Computed values

DFT-r2SCAN run on MgAg2Sn in P4/mmm finished: energy of formation = -0.07 eV per atom
DFT-PBEsol run on NbPtCuAl in F-43m finished: density of states within about 0.2 eV of the Fermi level = 0.603 states/eV per atom, mean Fermi velocity = 4.057 10⁵ m/s, shear modulus (Hill average) = 33.55 GPa, Young's modulus (Hill average) = 95.17 GPa, elastic constant C11 = 207.0 GPa, elastic constant C12 = 188.6 GPa
optB88-vdW+SOC run on La2GaFeO6 in R-3 (remark: not the ground state) finished: largest spin moment on one atom = 3.932 μB, largest orbital moment on one atom, in size = 0.021 μB
HSE06+D3(BJ) run on monoclinic Sn₅GeAs₆ in #8 finished: calculated smallest direct gap = 0.605 eV
r²SCAN+D3(BJ) run on trigonal ZrPtS₃Te in #156, ε_biax = +0.5% in the (0001) plane finished: lattice constant a = 3.737 Å, lattice constant c = 11.40 Å, density = 6.142 g/cm³, mean distance to the nearest neighbour = 2.546 Å, shortest distance from Pt to its first shell of neighbours = 2.473 Å, longest distance from Pt to its first shell of neighbours = 2.602 Å
PET-OMat-S (machine-learned potential) run on orthorhombic Ta₂Nb₂AsN₃ in #25 (remark: without LO-TO splitting) finished: top optical phonon = 539 cm⁻¹
DFT-PBEsol run on Mg2HfZr7Zn2 in I4mm finished: volume = 21.0 Å³ per atom
optPBE-vdW run on W4S7Se in Cm finished: volume = 19.3 Å³ per atom
DFT (LDA) run on cubic Cu₃SbS₄ in #215 finished: volume = 18.4 Å³ per atom [observed: Cu3SbS4 (I-42m): volume 19.49 Å³/atom (diffraction)]
HISS run on rhombohedral KClF₆ in #148, uniaxial strain ε = +1.5% along [112̄0] finished: calculated band gap = 4.89 eV
DFT-PBEsol run on cubic NbOsP in #216 (remark: doubtful: the gap is so narrow that the bands may be crossed or inverted) finished: calculated band gap = 0.05 eV
DFT-HSE06 run on tetragonal Ta₂NbRu in #123 finished: density of states within about 0.2 eV of the Fermi level = 0.378 states/eV per atom, mean Fermi velocity = 6.930 10⁵ m/s